Tb₂MgNi₂ (P4/mbm) by r2SCAN+rVV10 => bulk modulus K 76 GPa
Dy4ZnS2 (Cmcm) by DFT (r2SCAN) => bulk modulus K 77 GPa
rubidium ozonide (P2₁/c) by r2SCAN+U => bulk modulus K 19 GPa
Al₂₃B₅₀ (P1̄) by DFT (r2SCAN) => bulk modulus K 195 GPa
Al₆C₃N₂ (R3̄m) by r2SCAN+rVV10 => bulk modulus K 179 GPa
α-strontium metasilicate (C2/c) by DFT (r2SCAN) => bulk modulus K 80 GPa; vs lab value: SrSiO3 (Pm-3m): bulk modulus = 211 GPa (diamond-anvil cell P-V data)
Rb₄Ni₃F₁₀ (I4/mmm) by r2SCAN+U => bulk modulus K 63 GPa
SmP3O9 (C2221) by r2SCAN+rVV10 => bulk modulus K 82 GPa